Calculated properties

In the lab, KF (Fm-3m) shows a volume of 19.11 Å³/atom (diffraction).
Q: What does PBEsol give for rock-salt potassium fluoride?
A: The V/N is 18.7 A^3/atom.

When YAlO3 (P63/mmc) is measured, the volume is 12.34 Å³/atom (diffraction).
Q: What does optB86b-vdW give for YAH (yttrium orthoaluminate)?
A: The V/N is 11.8 A^3/atom.

Q: What does optB86b-vdW give for cubic Laves phase Al2Lu in Fd-3m?
A: The V/N is 19.1 A^3/atom.

As measured, SbO2 (Pna21) has a volume of 12.81 Å³/atom (diffraction).
Q: What does optB88-vdW give for alpha-antimony tetroxide?
A: The V/N is 13.4 A^3/atom.

Experiment gives Dy (P63/mmc) a volume of 31.52 Å³/atom (diffraction).
Q: What does BLYP give for α-dysprosium?
A: The V/N is 32.9 A^3/atom.

In the lab, CsInTe2 (C2/c) shows a volume of 42.56 Å³/atom (293 K, diffraction).
Q: What does PBE0 give for CsInTe2 in C2/c?
A: The V/N is 44.5 A^3/atom.

Measurements on B11Ba4FO20 (Cmc21) find a volume of 12.04 Å³/atom (296 K, diffraction).
Task: estimate the optB86b-vdW result for B11Ba4FO20 in Cmc21.
Answer: V/N 12.1 A^3/atom

Measurements on TaC (Fm-3m) find a volume of 11.04 Å³/atom (diffraction).
Q: What does PET-OMat (a learned potential that was trained on PBE), at its own relaxed structure and not DFT's give for rock-salt TaC in Fm-3m?
A: The V/N is 11.2 A^3/atom.

Measurements on Ni3P (I-4) find a volume of 10.98 Å³/atom (diffraction).
Q: What does BEEF-vdW give for Ni3P in I-4?
A: The V/N is 11.1 A^3/atom.

Experiment gives Li4GeS4 (Pnma) a volume of 18.59 Å³/atom (diffraction).
Q: What does r2SCAN+D3 give for thio-LISICON Li4GeS4?
A: The V/N is 18.1 A^3/atom.

Experiment gives Fe4O5 (Cmcm) a volume of 9.94 Å³/atom (diffraction).
Q: What does r2SCAN+U give for Fe4O5 in Cmcm?
A: The V/N is 10.0 A^3/atom.

When K2S (Fm-3m) is measured, the volume is 33.65 Å³/atom (diffraction).
Q: What does vdW-DF3-opt2 give for potassium sulfide in Fm-3m?
A: The V/N is 32.9 A^3/atom.

When RbClO3 (R3m) is measured, the volume is 17.51 Å³/atom (diffraction).
Task: estimate the r2SCAN result for rubidium chlorate in R3m.
Answer: V/N 17.3 A^3/atom

Task: estimate the SCAN result for strontium thiogallate in Fddd.
Answer: V/N 23.4 A^3/atom

Measurements on Ba2YGaTe5 (Cmc21) find a volume of 34.73 Å³/atom (153 K, diffraction).
Q: What does PBE0 give for Ba2YGaTe5 in Cmc21?
A: The V/N is 36.1 A^3/atom.

Experiment gives KEuGeS4 (P21) a volume of 25.33 Å³/atom (167 K, diffraction).
Q: What does r2SCAN+D3 give for KEuGeS4 in P21?
A: The V/N is 25.6 A^3/atom.